DFT results

GFN1-xTB (tight binding) run on NaAg4Br5 [C2/m], +2.4% biaxial strain in the (001) plane (remark: doubtful) finished: orientationally averaged effective hole mass (harmonic average) = 1.006 mₑ
SevenNet-0 (machine-learned potential) run on ordered ZnIn0.5Al1.5O4 [Cm, monoclinic], -4.5% equibiaxial strain in (010) finished: cell volume per atom = 10.4 Å3/atom
PET-MAD-S 1.6 (machine-learned potential) run on MgPdTe4 [P21/c], +0.5% biaxial strain in the (010) plane finished: cell volume per atom = 27.6 Å3/atom
GFN1-xTB (tight binding) run on ordered Ge0.875Si0.125 [R3, rhombohedral] finished: cell volume per atom = 22.2 Å3/atom
PET-OMat-S (machine-learned potential) run on Ge2Pt3SiTi3 [P3m1, trigonal], -0.5% equibiaxial strain in (0001) finished: cell volume per atom = 17.5 Å3/atom
GGA-PBEsol run on KI [Fm-3m] finished: a-axis lattice constant = 7.015 Å, ρ = 3.195 g/cm3, average nearest-neighbor distance = 3.507 Å, minimum first-shell coordination distance d_min of K = 3.507 Å, longest K bond length in the first coordination shell = 3.507 Å [experimental value: a = 7.05 Å (298 K), density = 3.13 g/cm³ (theoretical density)]
LDA run on CaZn3O4 [Amm2], +2% biaxial strain in the (010) plane finished: ΔE vs. the undeformed cell = 6.307 meV per atom, average in-plane stress (tensile positive) = 3.865 GPa
LDA run on β-Ge3N4 [P63/m] finished: lowest zone-centre optic mode frequency (negative when imaginary) = 112.9 cm-1
GGA-PBE run on O3W [R-3c, rhombohedral] finished: cell volume per atom = 14.0 Å3/atom [experimental value: O3W (P21/c): volume = 13.22 Å³/atom (diffraction)]
PW91 run on matlockite-type BaFBr [P4/nmm] finished: CBM effective mass = 0.54 mₑ
r²SCAN run on IrO4Ru [P-42_1m, tetragonal] finished: a-axis lattice constant = 4.493 Å, cell parameter along the c axis = 6.294 Å, ρ = 9.338 g/cm3, average nearest-neighbor distance = 1.953 Å, minimum first-shell coordination distance d_min of O = 1.944 Å, longest O bond length in the first coordination shell = 2.005 Å
HSE06@PBE run on O3Y2 [R-3, rhombohedral], under 2 GPa pressure finished: calculated energy band gap = 6.00 eV [experimental value: O3Y2 (cubic, Ia-3) at ambient pressure: band gap = 5.6 eV]